First-principles data

Co2Ni2HfZrSi4 (space group C222) was studied in PBEsol, where its N(E) within ~0.4 eV of EF equals 0.653 states/eV per atom, its spin polarization near the Fermi level equals 1.25 %, its maximum site-projected spin moment equals 0.324 Bohr magnetons and its ΔH_mix relative to Co4HfZrSi4 (Cmmm) and Ni4HfZrSi4 (Cmmm) equals 23.46 meV atom⁻¹.
Within PBE+D3(BJ), a sheet of 3R-MoSe2 (space group R3m, #160) (3 layers) is found to have an avg. NN distance rNN of 2.529 Å, a thickness d from the bottommost to the topmost atom of 16.06 Å and an avg. interlayer spacing of 6.354 Å.
CSi(11-20) surface (space group P6_3/mmc, #194) (5.7 Å film) was studied in PBE (remark: doubtful), where its N(E) within ~0.4 eV of EF equals 0.075 states/eV per atom.
The (110) surface of KF (space group Fm-3m) (9.4 Å film) was studied in PBEsol, where its theoretical E_gap equals 4.76 eV. Measurements on bulk KF (Fm-3m) find an optical gap of 9.8 eV (lowest absorption peak).
α-GeTe(11-20) surface (4.2 Å film) was studied in HSE06@PBE, where its ionization potential equals 4.89 eV.
Within PBE, the (010) surface of Sb2STe2 (space group C2/m) (8.3 Å film) is found to have an ionization potential of 5.00 eV.
Within r²SCANh, Bi2Li4NbO12Sb (space group Imm2, #44) (remark: doubtful: it includes the strain energy of another functional's geometry) is found to have a ΔH_mix relative to Li2BiNbO6 (Amm2) and Li2BiSbO6 (Amm2) of 0.929 meV atom⁻¹.
Within PET-OMat-S (machine-learned potential), a neutral Ti vacancy (site 2 of 2) in Ti6ZnSn (space group P-6m2) (24-atom cell, from the pure elements) is found to have an E_form of 1.75 eV.
A neutral vacancy on the O sublattice (VO) (next to 2 Zr) in O6Pb2TiZr (space group Pmm2, #25) (30-atom cell, from the pure elements) was studied in PBE, where its E_form equals 5.10 eV.
The (100) surface of Ti2V2CN (space group C2/m) (3.4 Å film) was studied in PBEsol, where its work function equals 3.55 eV.
AlAsGaIn2P3 (space group Pm, #6) was studied in PBE, where its ΔH_mix relative to In2Ga2P3As (R3m) and In2Al2P3As (R3m) equals 1.065 meV atom⁻¹.
A neutral Ta-on-Nb antisite defect (TaNb) in N3Nb2Ta (space group P-6m2, #187) (24-atom cell) was studied in PBEsol, where its N(E) within ~0.4 eV of EF equals 0.104 states/eV per atom.